## KNa4Br5 in R-3m, rhombohedral
PET-MAD-S 1.6 (machine-learned potential) results
lowest zone-center optical phonon frequency (negative if imaginary): 39.80 cm⁻¹

## H2SO4 in C2/c, at 1.5 GPa
r2SCAN+D3(BJ) results
remark: doubtful
unit cell dimension a: 8.095 angstrom
c lattice constant: 8.339 angstrom
smallest first-neighbour distance of oxygen: 0.998 angstrom
relative change in volume ΔV/V_0: -7.074 %
experimental value: H2SO4 (C2/c): a = 8.181, b = 4.696, c = 8.563 Å (113 K, diffraction, on the paper's own axes)

## Lu4NbV3Si4 in I-42m, tetragonal
r2SCAN results
remark: doubtful
density: 7.995 g cm⁻³
mean nearest-neighbour (NN) spacing: 2.667 angstrom
unit cell dimension a: 5.434 angstrom
c lattice constant: 14.88 angstrom
average distance from the Lu site to its 5 nearest neighbors: 2.894 angstrom

## SnPbGe2 in Pmc21, orthorhombic, under biaxial strain of -0.8% in the (001) plane
r2SCAN results
remark: without LO-TO splitting
ω_max(Γ): 229 cm⁻¹

## chalcopyrite ZnSiAs2, 0.5 GPa
HSE06 results
theoretical electronic band gap: 1.79 eV
experimental value: ZnSiAs2 (chalcopyrite, I-42d) at ambient pressure: band gap = 1.7 eV (300 K, direct)

## Ga4AlSb4As in Imm2, orthorhombic
LDA results
E_form: -0.15 eV/atom

## CaAuSb in P63mc, hexagonal, +2.4% axial strain in the [1-100] direction
HSE06 results
theoretical electronic band gap: 0.00 eV

## Sr2SnF8 in C2/m, monoclinic
SevenNet-0 (machine-learned potential) results
bulk modulus K: 52 GPa